First-principles data

MgMn4SeTe4 in R3m by r2SCAN => net magnetic moment 2.00 μB per atom
W2CrMn in Fm-3m, fixed Nb2CrMn cell by SCAN+rVV10 => net magnetic moment 0.42 μB per atom
Y2CoNi4Si3 in P-4m2, under an applied pressure of 2 GPa by LDA => net magnetic moment 0.17 μB per atom
rosiaite-type NiSb2O6 in P-31m, at 6 GPa by HSE06 => net magnetic moment 0.22 μB per atom
CoTi2Cu2 in P-3m1 by v2-sregTM => net magnetic moment 0.17 μB per atom
CrNbO3 in R-3 by PBEsol => net magnetic moment 0.48 μB per atom
MnAg2Ga in P4/mmm by mTASK => net magnetic moment 0.00 μB per atom
TiMn2Te6 in C2/m, +3% shear strain between [010] and [001] by rev-vdW-DF2 => net magnetic moment 0.54 μB per atom
OsPt4Ni3 in I4/mmm by WC => net magnetic moment 0.24 μB per atom
Au2CoGeS4 in Pmn21, ferromagnetic by HSE06 => net magnetic moment 0.38 μB per atom
CrTaNbN3 in P3m1 by LDA => net magnetic moment 0.33 μB per atom
Co3Ru4Cu5 in P3m1 by rVV10 => net magnetic moment 0.43 μB per atom
Zn2Gd in Fd-3m, +2% uniaxial strain along [110], other dimensions held by PBEsol => net magnetic moment 0.00 μB per atom
Co4Pd3Cu in Immm by r2SCAN => net magnetic moment 1.06 μB per atom
Pr2ZrO2 in I4/mmm by PBEsol (remark: doubtful: the cells may be in different spin or electronic states, so their differences needn't come from the stated change) => net magnetic moment 1.40 μB per atom
hexagonal FeGe by r2SCAN+SOC => net magnetic moment 1.11 μB per atom [measured: FeGe (cubic B20, P213): saturation moment per atom = 0.5 μB]
CmS2 in P21/m by MS1 => net magnetic moment 0.00 μB per atom
NiPd2Fe in P4/mmm, +2% biaxial (001) strain at constant perpendicular cell length by LDA => net magnetic moment 1.13 μB per atom
FeCu2Ga in Fm-3m, at 6 GPa by BLYP => net magnetic moment 0.70 μB per atom
Fe6PtPd in Fm-3m by WC => net magnetic moment 2.08 μB per atom
Fe5Si in P-3m1, biaxial ε∥ = +1%, (0001) plane by LDA => net magnetic moment 1.47 μB per atom
UNCl in P4/nmm, +1% [001] uniaxial strain by r2SCAN => net magnetic moment 0.67 μB per atom
RuAgF6 in R-3, -1.2% [0001] uniaxial strain by PBEsol0 => net magnetic moment 0.38 μB per atom
GdGa2 in P6/mmm, +3% axial strain along [1-100] at fixed cross-section by PBEsol => net magnetic moment 2.38 μB per atom
MnAl in P4/mmm, -1.5% uniaxial strain along [001] by LDA => net magnetic moment 1.01 μB per atom
TlNiAlF6 in P312, biaxial ε∥ = +1.2%, (0001) plane by mTASK => net magnetic moment 0.22 μB per atom
CdCr2Se4 in Fd-3m, fixed CdCr2S4 cell by PBEsol => net magnetic moment 0.85 μB per atom [measured: unstrained CdCr2Se4 (spinel, Fd-3m): saturation moment per atom = 0.854 μB]
Ti4NbCo5 in P4/mmm, under an applied pressure of 8 GPa by rMS-RPBEl (remark: doubtful) => net magnetic moment 0.36 μB per atom
Ca3CoNb2O9 in P-3m1 by AM05 => net magnetic moment 0.20 μB per atom
WCrIr6 in P4/mmm by PBEsol => net magnetic moment 0.23 μB per atom
Mn3N in P6322 by HLE17 => net magnetic moment 2.50 μB per atom
TiIn2AlO6 in R3, biaxial ε∥ = -2%, (0001) plane by PBEsol => net magnetic moment 0.07 μB per atom